DFT results

Within LDA, CoNiCu in P3m1 is found to have a density of states within about 0.4 eV of the Fermi level of 1.102 states/eV per atom, a spin polarisation near the Fermi level of -54.63 % and a largest spin moment on one atom of 1.460 μB.
Within vdW-DF-C09, a (100) slab of tetragonal Al3P2As in #119 (t_film = 7.9 Å) is found to have an electron affinity of 4.28 eV.
A sheet of Ta2Se5 in Pmmn (1 layer) was studied in HSE06@PBE, where its electron affinity equals 4.98 eV.
A (100) slab of beta-Ga2O3 in #12 (t_film = 18.2 Å) was studied in PBE, where its electron affinity equals 5.01 eV. In the lab, it shows an electron affinity of 4 eV (single crystal, (100) face, photoemission spectroscopy).
The (110) surface of WGeSi in I4mm (11.6 Å film) was studied in revPBE, where its work function equals 4.24 eV.
A (010) slab of orthorhombic AuCuSn8 in #21 (t_film = 11.8 Å) was studied in PBE, where its work function equals 4.01 eV.
Within optB88-vdW, orthorhombic BaSrZrTiO6 in #47 is found to have a hole mass (harmonic mean over directions) of 1.384 m_e.
Within r2SCAN, a (110) slab of cubic NaAgO in #216 (t_film = 9.9 Å) (remark: doubtful: it includes the strain energy of another functional's geometry) is found to have a surface energy of 0.35 J/m².
Within rSCAN, TaPbPCl in P3m1 is found to have a computed band gap of 0.00 eV.
Within PBEsol, a (100) slab of orthorhombic PtPdSi2 in #31 (t_film = 7.1 Å) is found to have a surface energy of 1.69 J/m².
Ag substituting for Ru in RuAl2 in I4/mmm (under -0.5% of biaxial strain in the (001) plane, 1 in 9) was studied in HSE06 (remark: doubtful), where its net spin moment of the cell equals 0.235 μB and its largest spin moment on one atom equals 0.031 μB.
A (11-20) slab of hexagonal NiCu in #187 (t_film = 8.6 Å) was studied in optB88-vdW (remark: doubtful), where its net magnetic moment equals 0.12 μB per atom.
Within PBE+D3(BJ), rhombohedral ordered InSe0.5S0.5 in #160 is found to have a volume of 27.4 Å³ per atom.
Ca_Ba in hexagonal BaAlSi in #187 (1-in-8 replacement) was studied in PET-MAD-S 1.6 (machine-learned potential), where its substitution energy equals 0.36 eV.
Within PBEsol, Zn substituting for Ga in Li3SrGaTe4 in P-43m (1 in 4) is found to have a lattice constant a of 6.527 Å, a mean distance from the doped site to its 4 nearest neighbours of 2.658 Å and a change in volume per atom of 0.307 %.
Within PBE, the (010) surface of Co9Cu in Amm2 (6.3 Å film) is found to have a mean distance to the nearest neighbour of 2.415 Å, a distance between the film's outermost nuclei of 4.871 Å and a shortest distance between two atoms of 2.401 Å.